First-principles data

formula & symmetry & case & experimental value & functional & remark & result \\
\hline
MgRbAsBrCl$_5$ & P1, triclinic & - & - & PET-OMat-S (machine-learned potential) & - & formation energy -1.50 eV per atom \\
YNiAl & P-62m & - & - & rev-vdW-DF2 & - & calculated band gap 0.00 eV \\
MoTiS$_3$Se & P3m1, trigonal & - & - & rVV10 & - & formation energy -1.03 eV per atom \\
cadmium carbodiimide (CdCN$_2$) & R-3m, rhombohedral & - & - & WC & - & calculated band gap 2.22 eV \\
SnSeS$_4$ & P2/m, monoclinic & under an applied pressure of 4 GPa & - & rVV10 & - & lowest optical phonon at the zone centre (negative if imaginary) 47.83 cm⁻¹ \\
CuAuCdGeTe4 & I-4 & - & - & DFT (PBEsol) & - & formation energy -0.10 eV per atom \\
SnGe$_2$ & I4$_1$/amd, tetragonal & - & - & optPBE-vdW & - & formation energy 0.04 eV per atom \\
TaWB & Cmcm & - & - & PET-MAD-S 1.6 (machine-learned potential) & - & lowest optical phonon at the zone centre (negative if imaginary) 115.2 cm⁻¹ \\
Ga$_3$NAs$_2$ & P3m1, trigonal & - & - & revTPSS & - & volume 18.8 Å³ per atom \\
AgPt$_2$Mo & P4/mmm, tetragonal & - & - & r2SCAN meta-GGA & - & formation energy -0.24 eV per atom \\
Li$_2$GeSe$_2$Te & Imm2, orthorhombic & (001) in-plane biaxial strain of +3%, no out-of-plane cell relaxation & - & DFT (PBEsol) & doubtful & static dielectric constant 9.6 \\
Pb$_3$Ge$_5$ & Amm2, orthorhombic & (010)-plane biaxial strain: +1.5% & - & DFT (PBEsol) & - & density of states within about 0.2 eV of the Fermi level 0.246 states/eV per atom; energy relative to the unstrained cell 2.229 meV/atom; mean in-plane stress, positive in tension 0.630 GPa \\
GeSnO$_3$ & R-3c, rhombohedral & - & - & MACE-MPA-0 (machine-learned potential) & - & formation energy -1.32 eV per atom \\
ordered In$_{0.5}$Ga$_{0.5}$Al$_2$PBi$_2$ & Cm, monoclinic & - & - & DFT (PBEsol) & - & formation energy -0.05 eV per atom \\
NiFe$_5$ & P4/mmm, tetragonal & under uniaxial strain of +3% in the [001] direction, other dimensions fixed & - & r2SCAN meta-GGA & not the ground state & lowest optical phonon at the zone centre (negative if imaginary) 75.62 cm⁻¹ \\
V2Mn3 & I4/mmm & on the lattice of V2Ru3 & - & r2SCAN meta-GGA & doubtful & magnetic moment 0.91 μB per atom \\
Al$_4$Ta$_2$Hf & I4/mmm, tetragonal & - & - & HSE06 hybrid DFT & - & volume 17.3 Å³ per atom \\
magnesium metavanadate (MgV$_2$O$_6$) & Amm2, orthorhombic & - & - & HSE06 hybrid DFT & - & calculated smallest direct gap 3.771 eV \\
HfNa$_2$SO$_6$ & R-3, rhombohedral & - & - & HISS+SOC & - & bulk modulus 196 GPa \\
Zn$_3$Mg$_3$S$_4$Te$_2$ & P3m1, trigonal & - & - & PET-OMat-S (machine-learned potential) & - & shear modulus (Hill average) 20.12 GPa; Young's modulus (Hill average) 53.03 GPa; elastic constant C11 75.31 GPa; elastic constant C12 34.69 GPa; elastic constant C13 29.50 GPa; elastic constant C33 100.2 GPa \\
AlY$_5$N$_6$ & Cmmm, orthorhombic & - & - & r2SCAN+D3(BJ)-ATM & - & formation energy -1.76 eV per atom \\
1T-SiTe2 & P-3m1 & -2% uniaxial strain along [11-20] & - & BEEF-vdW & - & calculated band gap 0.00 eV \\
MoLa$_6$O$_{12}$ & R-3, rhombohedral & - & - & TM & - & calculated band gap 2.56 eV \\
ordered In$_{0.75}$Al$_{0.25}$P$_{0.75}$As$_{0.25}$ & Amm2, orthorhombic & (010) in-plane biaxial strain of +2.4%, no out-of-plane cell relaxation & - & r2SCAN+D3(BJ)-ATM & - & lowest optical phonon at the zone centre (negative if imaginary) 56.91 cm⁻¹ \\
gallium mononitride (GaN) & P4$_2$/mnm, tetragonal & - & GaN (F-43m): highest zone-centre phonon 552 cm⁻¹ & PET-OMAD-S (machine-learned potential) & without LO-TO splitting & highest zone-center phonon 716 cm⁻¹ \\
Pd$_2$CoAgAs$_2$ & P-4m2, tetragonal & in the RhCoPd$_2$As$_2$ lattice & - & HISS & doubtful: the cell isn't fully relaxed & density of states within about 0.2 eV of the Fermi level 0.361 states/eV per atom; spin polarisation near the Fermi level -3.48 %; largest spin moment on one atom 2.141 μB \\
AlNiRuMn & F-43m, cubic & [001] axis strained uniaxially by +1.5% & - & SevenNet-0 (machine-learned potential) & - & energy relative to the unstrained cell 0.565 meV/atom; uniaxial stress, positive in tension 0.963 GPa \\
CoNi5 & P-6m2 & - & - & OFR2 & - & formation energy 0.02 eV per atom \\
PdHfSi & P-6m2, hexagonal & - & - & vdW-DF3-opt1 & - & calculated band gap 0.00 eV \\
AgPdO$_2$ & P6$_3$/mmc, hexagonal & - & - & r2SCAN meta-GGA & - & lattice constant a 3.158 Å; lattice constant c 12.46 Å; density 7.598 g/cm³; mean distance to the nearest neighbour 2.091 Å \\
K6O2S & P-31m & at 3 GPa & - & SG4 & without LO-TO splitting & highest zone-center phonon 333 cm⁻¹ \\
Cs2KAc3Te6 & C2/m & - & - & r2SCAN meta-GGA & - & lowest optical phonon at the zone centre (negative if imaginary) 44.19 cm⁻¹; mean electronic relative permittivity 5.033; long-wavelength refractive index (mean over directions) 2.244 \\